Simulation summary

intermetallic Co2Ir2Rh (No. 83), SL with (m, n) = (1, 1) by GGA-PBEsol → net moment 0.51 μB per atom
H2KO6RbS2 (No. 1), SL with (m, n) = (1, 1) by r²SCAN → energy of formation -1.54 eV per atom
AsCa2H2Mn2Sb (No. 99), SL with (m, n) = (1, 1) by SevenNet-l3i5 (machine-learned potential) (remark: not the ground state; doubtful: it relaxed to a cell whose proportions differ from the given one's by over 8%) → volume 18.5 Å³ per atom
BaCa2CdInZn2 (No. 166), SL with (m, n) = (2, 2) by GGA-PBEsol → volume 28.7 Å³ per atom
intermetallic MnSnNi6 (No. 123), SL with (m, n) = (1, 1) by WC → density of states within about 0.4 eV of the Fermi level 1.008 states/eV per atom, spin polarisation near the Fermi level 6.00 %, largest spin moment on one atom 3.156 μB
intermetallic RuPt4Au (No. 38) by HISS → theoretical band gap 0.00 eV
intermetallic FeNi4Pt (No. 38) by EAM (force field) → bulk modulus 187 GPa
tetragonal BaO2 (I4/mmm) by HSE (remark: doubtful: two programs disagree under PBEsol) → mean distance to the nearest neighbour 1.877 Å, lattice constant c 3.804 Å [experiment: a = 3.811, c = 6.822 Å (diffraction)]
YPtGe2 (Cmcm) by r²SCAN → energy of formation -0.89 eV per atom
intermetallic MnPd4Ni3 (No. 139) by PET-OMat-S (machine-learned potential) → bulk modulus 154 GPa
CoCu2Al2 (Imm2) by r²SCAN → density of states within about 0.4 eV of the Fermi level 0.442 states/eV per atom
rock-salt NSc by WC → bulk modulus 214 GPa [experiment: bulk modulus = 221 GPa (powder, synchrotron XRD in a diamond anvil cell to 53.9 GPa)]
CaCsMgRbSb2 (No. 25), SL with (m, n) = (1, 1) by r²SCAN → mean distance from Cs to its 9 nearest neighbours 4.020 Å
intermetallic FeNi2W (No. 123) by GGA-PBEsol → lattice constant a 3.490 Å, lattice constant c 3.747 Å, density 12.99 g/cm³, mean distance to the nearest neighbour 2.468 Å, mean distance from W to its 12 nearest neighbours 2.530 Å
L12 Ni3Pt by PBEsol+DMFT → largest lasting moment of a d shell in the paramagnet 0.309 μB, largest instantaneous moment of a d shell 1.053 μB, mass enhancement of the quasiparticles 1.952
magnesium gallium sulfide (Mg2Ga2S5), two-dimensional (2D) nanosheet, parallel bilayer, S-on-S stacking by MS0 → ionization potential 5.77 eV